Crystal; Symmetry; System; Method; Remark; Energy of formation [eV per atom]; measured
tetragonal NbAu4Ag; P4/mmm; -; hybrid DFT (HSE06); doubtful: it includes the strain energy of another functional's geometry; -0.08; -
monoclinic In2Se; C2/m; -; PET-OMAD-S (machine-learned potential); -; -0.27; -
orthorhombic LuNi; Pnma; -; SOGGA; doubtful: it includes the strain energy of another functional's geometry; -0.44; formation enthalpy -94.59 kJ/mol, or -0.4902 eV/atom (powder, high-temperature direct synthesis calorimetry)
monoclinic Mg4ZnCd5Se8Te2; Cm; -; SevenNet-l3i5+D3(BJ) (machine-learned potential); -; -0.74; -
InAl3SbAs3; P1; -; hybrid DFT (HSE06); -; -0.46; -
monoclinic CoPSe; P21/c; -; r²SCAN+rVV10; -; -0.51; -
rhombohedral ordered In0.5Ga0.5O; R-3m; -; SevenNet-0 (machine-learned potential); -; -1.38; -
monoclinic PdCuBr6; C2/m; two-dimensional structure, 1 layer; HSE06+D3(BJ); doubtful: it includes the strain energy of another functional's geometry; -0.36; -
RhPd5; Cmmm; -; hybrid DFT (HSE06); doubtful: it includes the strain energy of another functional's geometry; 0.05; -
tetragonal Ti2WGe2; P4/mbm; -; DFT (r2SCAN); -; -0.52; -
monoclinic VAs4; C2/c; -; SevenNet-0 (machine-learned potential); -; -0.18; -
monoclinic CaOBr; C2/m; two-dimensional structure, 1 layer; MACE-MPA-0+D3(BJ) (machine-learned potential); -; -2.30; -
HfTaNb; I4mm; -; rVV10; doubtful: it includes the strain energy of another functional's geometry; 0.07; -
LaYPdCu; F-43m; -; PET-OMat-S (machine-learned potential); -; -0.48; -
tetragonal Co4ZnGa3; P4/mmm; -; DFT-LDA; doubtful: it includes the strain energy of another functional's geometry; -0.26; -
hexagonal Ta2Ni3Ge; P63/mmc; -; DFT (PBEsol); -; -0.38; -
orthorhombic BaCaZnBi2; Cmc21; -; hybrid DFT (HSE06); -; -0.86; -
Cs2AgRhF6; Fm-3m; -; r²SCAN+SOC; doubtful: it includes the strain energy of another functional's geometry; -2.28; -
BeCd3Te2Se2; Cmm2; -; hybrid DFT (HSE06); -; -0.63; -
rhombohedral Ca4Pt3; R-3m; -; DFT (r2SCAN); -; -0.90; -
monoclinic Fe5Pt4Pd; P2/m; -; PET-OMat-S (machine-learned potential); -; -0.20; -
orthorhombic Ga2Te5; Cmc21; -; rev-vdW-DF2; -; -0.21; -
hexagonal Nb3Se4; P63/m; -; DFT (r2SCAN); -; -1.03; -
orthorhombic Ba3SiCl2; Immm; -; hybrid DFT (HSE06); doubtful: it includes the strain energy of another functional's geometry; -1.56; -
monoclinic AlGaSe3; Cc; -; DFT (PBEsol); -; -0.67; -
cubic HfZr3Co4Ni4In4; P-43m; -; hybrid DFT (HSE06); -; -0.54; -
tetragonal Pt2AuGa2; P4/mbm; -; r²SCAN+D3(BJ)-ATM; -; -0.50; -
orthorhombic Sc3CoAg2; Cmmm; -; optB86b-vdW; doubtful: it includes the strain energy of another functional's geometry; -0.32; -
monoclinic Pb2Sn4S3Se3; P2/m; -; vdW-DF2; doubtful: it includes the strain energy of another functional's geometry; -0.52; -
orthorhombic TiIr2; Cmmm; -; hybrid DFT (HSE06); doubtful: it includes the strain energy of another functional's geometry; -0.95; -
monoclinic Ga3SiCP3; Pm; -; PET-OMat-S (machine-learned potential); -; -0.12; -
Hg3PbTe4; Pm-3m; -; DFT (r2SCAN); -; -0.13; -